Simulation summary

Calculations on trigonal yttrium oxide sulfide with DFT (r2SCAN) yield a mass density of 4.89 g cm⁻³ and a cohesive energy of 6.89 eV per atom. In experiments on it, the density is 4.9 g/cm³ (Tb-activated phosphor). With DFT (r2SCAN), we obtain for cubic Li9NS3 in Pm-3m, #221 a G of 43 GPa and a Young's modulus (Y) of 100 GPa. With DFT (r2SCAN), we obtain for the hexagonal tantalum disilicide (11-20) surface a work function of 4.3 eV. As measured, TaSi2 (P6222) has a work function of 4.71 eV (298 K). With DFT (r2SCAN), we obtain for YAG (yttrium aluminum garnet) a total magnetic moment per atom of 0.0 μ_B/atom. With DFT (r2SCAN), we obtain for the (100) surface of LaPd2Ga2 in P4/nmm a work function of 3.9 eV. With DFT (r2SCAN), we obtain for TlPaO3 in Fd-3m a mass density of 8.43 g cm⁻³, a ΔE vs. competing phases of 28 meV per atom and a cohesive energy of 6.32 eV per atom. With DFT (r2SCAN), we obtain for the cubic Cu6ZnSi (211) surface in Fm-3m, #225 a surface energy σ of 1.5 J/m². With r2SCAN+rVV10, we obtain for the triclinic C18H5BO2NSClF10 (001) surface in P-1, #2 a surface energy σ of 0.1 J/m². Calculations on the (021) surface of Y3Pt in Pnma with DFT (r2SCAN) yield a work function of 3.2 eV. Calculations on pyrite-type zinc diselenide with hybrid DFT (HSE06) yield a calculated energy band gap of 1.7 eV. With DFT (r2SCAN), we obtain for tetragonal FeIr4 in I4/m, #87 a maximum on-site magnetic moment of 3.20 μB, a saturation magnetization of 0.00 T, a spin polarization ratio at the Fermi energy (absolute value) of 0.00 % and an energetic preference for ferromagnetism over the lowest-lying alternative ordering of -9 meV per magnetic atom. Calculations on monoclinic In2O(PO4) in C2/m, #12 with DFT (r2SCAN) yield a G of 48 GPa and a Young's modulus (Y) of 126 GPa. With DFT (r2SCAN), we obtain for the (110) surface of half-Heusler MnCoSb in F-43m a work function of 4.3 eV. With diffusion Monte Carlo on cohesion (with LDA's fixed nodes), we obtain for Sr(H2PO2)2 in C2/c a DMC atomization energy per atom of 4.32 eV per atom. Calculations on tetragonal CuCdF4 in I4/mcm, #140 with DFT (r2SCAN) yield a total magnetic moment per atom of 0.0 μ_B/atom. Calculations on La2O2Te in I4/mmm (gap: HSE06, wavelength: 589, thickness: 500) with r2SCAN with independent particles and HSE06's gap, where absorption reaches 1 per μm (remark: by direct transitions alone, 0.29 eV above the indirect gap) yield an optical absorption edge taken at α = 1 μm⁻¹ of 3.06 eV. With DFT (r2SCAN), we obtain for rhombohedral Pb4SeS3 in R-3m, #166 a G of 31 GPa and a Young's modulus (Y) of 79 GPa. With r2SCAN+U, we obtain for a (001)-oriented surface of orthorhombic manganese tetrafluoroborate (Mn(BF4)2) in Pnma, #62 a surface energy σ of 0.2 J/m². Calculations on ahrensite (ferrous orthosilicate) with hybrid DFT (HSE06) yield a volume per atom of 10 A^3/atom. In the lab, it shows a volume of 9.98 Å³/atom (293 K, diffraction). With DFT (r2SCAN), we obtain for orthorhombic Y2Co3P4 in Cmce, #64 an E_f of -0.9 eV per atom. Calculations on the (101) surface of CaPtGe in Pnma with DFT (r2SCAN) yield a work function of 2.9 eV. Calculations on tetragonal TiV2 in I4/mmm, #139 with DFT (r2SCAN) yield a B0 of 114 GPa. With r2SCAN+DMFT at 600 K with a fixed double counting, we obtain for TiAsTe in Immm a magnetic-ion character at the poorer band edge in DMFT, set to 0 if gapless or if a wide band determines the gap of 0.00 %. Calculations on tetragonal Mg2SnSiN4 in I-42m, #121 with DFT (r2SCAN) yield a mass density of 4.33 g cm⁻³, a ΔE vs. competing phases of 74 meV per atom and a cohesive energy of 4.67 eV per atom. Calculations on the orthorhombic MgCoNi (100) surface in Amm2, #38 with r2SCAN+rVV10 yield a surface energy σ of 2.0 J/m². With DFT (r2SCAN), we obtain for the (100) surface of AgCuZnSnSe4 in I-4 a surface energy σ of 0.6 J/m². With DFT (r2SCAN), we obtain for hexagonal Ca2Au3Ga6 in P-62m, #189 a calculated energy band gap of 0.0 eV. With DFT (r2SCAN), we obtain for cubic FeCo7 in Fm-3m, #225 a total magnetic moment per atom of 1.9 μ_B/atom. With hybrid DFT (HSE06), we obtain for triclinic MgMn8Si10O30 in P1, #1 a volume per atom of 12 A^3/atom. With hybrid DFT (HSE06), we obtain for Sb4SiSe8 in F-43m a calculated energy band gap of 1.0 eV. With DFT (r2SCAN), we obtain for the rhombohedral Ti5Si2C3 (10-11) surface in R-3m, #166 a surface energy σ of 2.3 J/m². Calculations on CuAu-ordered Ga2SbAs with DFT (r2SCAN) yield a mass density of 5.42 g cm⁻³, a ΔE vs. competing phases of 35 meV per atom and a cohesive energy of 3.08 eV per atom.